Calculated properties

Crystal; Space group; System; Theory; Remark; Result; experiment
SnMo₂WSe₈; P6̄m2; -; PBE+D3(BJ); -; mean atomic volume 20.9 Å^3/atom; -
Ca₃CS; Pm3̄m; -; PBEsol; -; formation enthalpy -0.52 eV/atom; -
Hf2ZrGeO8; Amm2; -; mBJ; doubtful; directionally averaged hole effective mass (harmonic mean) 2.268 mₑ; -
Co₂Fe₃Pt₃; P4̄m2; -; PET-OMat-S (machine-learned potential); -; "Voigt–Reuss–Hill shear modulus 71.74 GPa; Young's modulus E in the Hill approximation 183.3 GPa; C11 198.9 GPa; C12 130.4 GPa; C13 95.90 GPa; C33 199.3 GPa"; -
ordered Mg₁.₅Cd₀.₅NiTe₃; Pm; -; PBE; -; computed band gap 0.00 eV; -
spinel Co₃S₄; -; (001) biaxial strain, ε = +2.25%; MACE-MPA-0 (machine-learned potential); -; mean atomic volume 14.7 Å^3/atom; unstrained Co3S4 (Fd-3m): volume = 14.91 Å³/atom (diffraction)
MoTiSnTe₆; Cm; (001) biaxial strain, ε = -0.5%; rev-vdW-DF2; -; "DOS within ~0.2 eV of E_F 0.508 states/eV per atom; energy relative to the unstrained structure 0.459 meV atom⁻¹; mean in-plane stress (negative in compression) -0.482 GPa"; -
FeCo3; Pm-3m; -; PBEsol; -; "DOS within ~0.2 eV of E_F 1.109 states/eV per atom; spin polarization around the Fermi energy -52.34 %; Voigt–Reuss–Hill shear modulus 99.25 GPa; Young's modulus E in the Hill approximation 259.4 GPa; C11 293.9 GPa; C12 188.1 GPa"; -
zinc-blende InP; F4̄3m; +2% biaxial (001) strain at constant perpendicular cell length; PBE; -; "energy relative to the unstrained structure 8.286 meV atom⁻¹; mean in-plane stress (negative in compression) 2.419 GPa"; -
ordered Ta₀.₁₂₅Nb₀.₈₇₅N; Fmm2; uniaxially strained by -1% along [001]; PBEsol; -; computed band gap 0.00 eV; -
AlOs₂Mo; Fm3̄m; -; LDA; -; min. optical phonon freq. at Γ (imag. as negative) 179.7 1/cm; -
ordered Ga₀.₅Al₀.₅As₀.₅Sb₀.₅; R3m; [11̄00]–[112̄0] shear strain: +3%; PBEsol; -; "energy relative to the unstrained structure 2.765 meV atom⁻¹; shear stress τ 1.150 GPa"; -
MoGeSi; I4mm; uniaxially strained by +3% along [110]; LDA; -; computed band gap 0.00 eV; -
Zn₂HgCd₃Se₆; Cm; -; PET-OMAD-S (machine-learned potential); -; "Voigt–Reuss–Hill shear modulus 17.16 GPa; Young's modulus E in the Hill approximation 46.53 GPa; Poisson's ratio (Voigt–Reuss–Hill average) 0.356; v_L (polycrystal) 3.564 km/s; polycrystalline shear wave velocity 1.687 km/s; Debye temperature from elastic constants 190.2 K"; -
Ta₂O₄S; C2/m; -; PBEsol; -; formation enthalpy -2.25 eV/atom; -
anatase HfO₂; -; (001) biaxial strain, ε = -0.5%; GW (G0W0@PBEsol); -; computed minimum direct band gap 6.807 eV; unstrained HfO2 (phase not stated): smallest direct gap = 5.9 eV